We ran r2SCAN meta-GGA on trigonal MgFeCuAs$_{2}$ (space group P3m1, #156) and found that its E$_{form}$ is -0.2 eV/atom.

When CdTe (space group Pa-3) is calculated with HSE06+D3, the volume is 30 A^3/atom. Measurements on CdTe (F-43m) find a volume of 34.01 Å³/atom (diffraction).

When tetragonal NaGaSe$_{2}$ (space group I4/mcm, #140) is calculated with DD-r2SCANH with spin-orbit coupling, the minimum direct energy gap less the fundamental gap with the dielectric-dependent hybrid DD-r²SCANH is 0.18 eV.

We ran r2SCAN meta-GGA on tetragonal AlBN$_{2}$ (space group I$\bar{4}$2d, #122) and found that its net spin moment is 0.0 μB/atom.

When monoclinic CuMoO$_{4}$ (space group C2/c, #15) is calculated with r2SCAN+U, the calculated density is 4.55 g/cm³ and the energy above the convex hull of competing phases is 16 meV per atom.

When Bi2O(SO4) (space group I41/a) is calculated with r2SCAN+rVV10, the calculated density is 6.40 g/cm³, the energy above the convex hull of competing phases is 328 meV per atom, the cohesive energy is 3.96 eV/atom and the N(E$_{F}$) is 0.20 per eV per atom.

We ran r2SCAN+rVV10 on CuFeSeS (space group I212121) and found that its maximum local magnetic moment is 3.35 Bohr magnetons, its saturation magnetisation μ_0M_s is 0.00 T and its energy gain of the FM state over the most stable alternative spin configuration is -373 meV per magnetic atom.

We ran r2SCAN meta-GGA on trigonal Mo$_{3}$N$_{4}$ (space group P$\bar{3}$1m, #162) and found that its net spin moment is 0.0 μB/atom.

When orthorhombic Cr$_{4}$B (space group Pmmm, #47) is calculated with r2SCAN meta-GGA, the E$_{form}$ is -0.1 eV/atom.

We ran r2SCAN meta-GGA on orthorhombic Ni$_{4}$PdPt (space group Pmm2, #25) and found that its net spin moment is 0.7 μB/atom.

When cubic Be$_{4}$SiN$_{4}$ (space group P$\bar{4}$3m, #215) is calculated with HSE06 hybrid DFT, the calculated bandgap energy is 4.5 eV.

When the (011) surface plane of orthorhombic NaBiTc$_{2}$O$_{6}$ (space group Pmn2$_{1}$, #31) is calculated with r2SCAN+rVV10, the specific surface energy is 1.2 J/m².

When orthorhombic Fe$_{3}$GaO$_{6}$ (space group Pna2$_{1}$, #33) is calculated with r2SCAN meta-GGA, the E$_{form}$ is -1.8 eV/atom.

When the (11-20) surface of Ni5Zn (space group P63/mcm) is calculated with r2SCAN meta-GGA, the work function is 4.7 eV.

We ran r2SCAN meta-GGA on orthorhombic YGeO$_{3}$ (space group Pnma, #62) and found that its calculated bandgap energy is 4.8 eV.

When orthorhombic ZnSnSb$_{2}$ (space group Pmma, #51) is calculated with HSE06 with spin-orbit coupling, the E$_{g}$ (HSE06+SOC) is 0.00 eV and the E$_{inv}$ (HSE06, negative for inverted bands) is -0.48 eV.